Task: estimate the DFT-r2SCAN result for AlLi6Sb3 [P21/m].
Answer: volume 21.6 Å³ per atom

Task: estimate the r2SCAN+rVV10 result for TiBa2As2 [Ibam].
Answer: volume 30.4 Å³ per atom

Task: estimate the r2SCAN+rVV10 result for C12H8N4Nd2O14 [C2/c].
Answer: volume 11.5 Å³ per atom
Measurements on it find a volume of 11.82 Å³/atom (173 K, diffraction).

Q: What does DFT-r2SCAN give for Co5Ge2 [P63cm]?
A: The volume is 11.7 Å³ per atom.

Q: What does DFT-r2SCAN give for Li2CdW2O8 [P-1]?
A: The volume is 11.3 Å³ per atom.

Q: What does DFT-r2SCAN give for GaAu4Ge [P4/mmm]?
A: The volume is 19.0 Å³ per atom.

Task: estimate the r2SCAN+U result for Np3YRb2O12 [P-1].
Answer: volume 19.1 Å³ per atom

Q: What does DFT-r2SCAN give for Pb2Zn2K3Rb [Pm]?
A: The volume is 37.5 Å³ per atom.

Q: What does r2SCAN+U give for CeAgRbBr5 [C2/c]?
A: The volume is 38.5 Å³ per atom.

Q: What does r2SCAN+rVV10 give for C13H12Cl2O5 [P21]?
A: The volume is 9.8 Å³ per atom.

Task: estimate the DFT-r2SCAN result for VRh2Ge [Cmcm].
Answer: volume 14.0 Å³ per atom

Q: What does r2SCAN+rVV10 give for C11H13BrO2Se [Cc]?
A: The volume is 10.2 Å³ per atom.

Task: estimate the DFT-r2SCAN result for Al2CuPd6 [P42/mnm].
Answer: volume 14.1 Å³ per atom

Q: What does DFT-r2SCAN give for TaTiB [Cmcm]?
A: The volume is 13.3 Å³ per atom.

Q: What does DFT-r2SCAN give for RuCoLaSi2 [I-4m2]?
A: The volume is 17.0 Å³ per atom.

Q: What does DFT-r2SCAN give for Fe2CsAs2 [I4/mmm]?
A: The volume is 24.3 Å³ per atom.